NaLiY2F8 (Cmcm): calculated and measured properties

Volume: calculated: r²SCAN 12.64 Å³/atom; r2SCAN+rVV10 12.48 Å³/atom | measured: 12.46 Å³/atom (293 K, diffraction)